Computed values

CsRbPa2S6 (P4/mmm) by HSE → theoretical E_g 2.11 eV
RbCoBr3 (R-3c), transition: Néel by r2SCAN linear response → Weiss constant θ from linear-response J_ij -432 K, linear-response magnon bandwidth W 77 meV, spin-wave velocity (linear response) 35.0 km s⁻¹
Mg3Ta6O11 (P-3m1) by GGA-PBE → enthalpy of formation -2.43 eV/atom
NaYTeSe (P2_1/m) by HSE → theoretical E_g 2.02 eV
orthorhombic indium vanadate by DD-r2SCANH with spin-orbit coupling → difference between the lowest direct and fundamental band gaps (E_dir − E_g) in DD-r2SCANH 0.00 eV
Ni2SeBr2 (P-3m1) by r2SCAN+rVV10 → enthalpy of formation -0.54 eV/atom
CsCuBr2 (Cmcm) by HSE06 under pressure (with r2SCAN+rVV10's cells and pressures) → volume deformation potential a_V of the smallest direct HSE06 gap -2.66 eV
KSnSb (P6_3mc) by GGA-PBE → mean atomic volume 37.9 Å^3/atom; vs experiment: volume = 35.89 Å³/atom (diffraction)
Mg2MnWO6 (R3) by HSE → magnetic moment per atom 0.00 Bohr magnetons per atom
HgCdO2 (Cm) by HSE → mean atomic volume 15.7 Å^3/atom; vs experiment: HgCdO2 (C2/m): volume = 15.04 Å³/atom (diffraction)
TiFe3 (Fm-3m) by r²SCAN → maximum atomic magnetic moment μ_max 2.70 μB, saturation magnetisation μ_0M_s 1.27 T, unsigned degree of spin polarisation at E_F 50 %
Cs2NiI6 (Fm-3m) by HSE → theoretical E_g^dir 0.47 eV